First-principles data

CaHgPb [P63mc] | r²SCAN | density: 8.87 g/cm³ | energy above competing phases: -8 meV/atom | cohesive energy: 2.31 eV/atom | states at Fermi level: 0.17 per eV per atom
Cs2PtI4 [P42/mnm] | r2SCAN+rVV10 | magnetic moment: 0.0 μB/atom
Cs2(NO2)Cl [Pmc21] | HSE06+D3 | volume: 25 Å³/atom
defect chalcopyrite CdAl2Se4 [I-4] | r²SCAN | calculated Kane energy of the transition across the least direct gap: 7.44 eV | calculated height of the onset of absorption above the band gap: 0.08 eV
La6AuCd [P4/mmm] | the learned potential PET-MAD, at its own relaxed structure and not DFT's | volume in a learned potential, at its own relaxed structure: 31.74 Å³ per atom | formation energy in a learned potential, at its own relaxed structures: -0.275 eV per atom | energy above rivals in a learned potential, at its own relaxed structures: 76 meV per atom
antimony(III) bromide (SbBr3) [Cmcm] | r2SCAN+rVV10, calibrated | isomer shift of ¹²¹Sb: -9.34 mm/s
Na8Ni3Ga4 [P-3m1] | r2SCAN+rVV10 | magnetic moment: 0.0 μB/atom
2H-PbI2 [P-3m1] | HSE06 | calculated least direct gap: 2.88 eV [experimental value: band gap = 2.32 eV (hexagonal, 298 K)]
LuI2Br [C2/m] | HSE06 | calculated band gap: 3.9 eV
Ca3Mg5Pd2 [P4/mbm], compare: mixture | BEEF-vdW | formation energy in BEEF-vdW: -0.384 eV per atom | spread of the formation energy over BEEF-vdW's ensemble: 0.089 eV per atom | spread of the energy above the mixture of its competing phases: 10 meV per atom | share of the ensemble in which it lies below the mixture of its competing phases: 0.0 %
CsPb2ClF4 [R-3m] | r2SCAN+rVV10 | volume: 23 Å³/atom
Ca3MgCd4Zn2 [P4/mbm] | PBEsol | magnetic moment: 0.0 μB/atom
La2H5 [I41/amd] | r2SCAN+rVV10 | highest plasma frequency of any direction: 3.19 eV | difference between the highest and the lowest plasma frequency: 1.31 eV
Cs2CaH4 [I4/mmm] | DD-r2SCANH with spin-orbit coupling | calculated band gap: 5.5 eV
TlPd2S3 [P-3m1] | DD-r2SCANH with spin-orbit coupling | excess of the least direct gap over the band gap by DD-r2SCANH: 0.02 eV
CaMgZr2N4 [R3m] | r²SCAN | density: 4.82 g/cm³ | energy above competing phases: 78 meV/atom | cohesive energy: 5.90 eV/atom
Nb3Si2 [P4/mbm] | r2SCAN, from the optical spectrum | plasma energy of the free electrons: 4.07 eV
KScSeS [P2/m] | perturbation theory for the dielectric response (r2SCAN) | electronic permittivity behind the polarons: 5.48
ZrNiP [P63/mmc] | r²SCAN | magnetic moment: 0.0 μB/atom
Ag3O [P-31m] | r2SCAN, from the optical spectrum | plasma energy of the free electrons: 1.76 eV
LaRu6Pd2Ga8 [I4/mmm] | PBEsol, Reuss's bound at 300 K | Reuss bulk modulus at 300 K by PBEsol: 161.1 GPa
Mg6V4As2O21 [C2/m] | r²SCAN | electronic permittivity: 3.65 | lowest optical vibration: -84 cm⁻¹ | highest vibration at Γ, with the longitudinal shift: 1070 cm⁻¹
rock-salt lead monotelluride | HSE06 | calculated least direct gap: 1.14 eV [experimental value: smallest direct gap = 0.32 eV (rocksalt, 300 K)]
Mg3In [P63/mmc] | r²SCAN | density: 3.51 g/cm³ | energy above competing phases: -6 meV/atom | cohesive energy: 1.99 eV/atom | states at Fermi level: 0.43 per eV per atom
AcMgSnH [P4/nmm] | r2SCAN+rVV10 | volume: 23 Å³/atom
Li3ZnSi2 [R3m] | r²SCAN | magnetic moment: 0.0 μB/atom
LiTaO2 [R3m] | r²SCAN | highest zone-centre line's slope with pressure: 3.04 cm⁻¹ per GPa | highest zone-centre line's Grüneisen parameter: 0.77 | highest Raman-active line's slope with pressure: 3.04 cm⁻¹ per GPa | least Grüneisen parameter of a zone-centre line above 50 cm⁻¹: 0.67 | bulk modulus under hydrostatic pressure: 162 GPa | highest vibration at Γ, without the longitudinal shift: 640 cm⁻¹
TaPt3 [Pmma] | r²SCAN | calculated band gap: 0.0 eV
K2PbSnO3 [R3m] | r²SCAN | volume: 22 Å³/atom
RbBiS2 [C2/c] | G0W0@r2SCAN (with r2SCAN's spin-orbit coupling added) | calculated least direct gap by G0W0 with spin-orbit coupling: 2.55 eV | calculated excess of the least direct gap over the band gap by G0W0 with spin-orbit coupling: 0.00 eV
RbScO2 [R-3m] | r²SCAN | volume: 15 Å³/atom [experimental value: RbScO2 (P63/mmc): volume = 14.63 Å³/atom (diffraction)]
CaMgCdBr6 [P312] | r2SCAN+rVV10 | magnetic moment: 0.0 μB/atom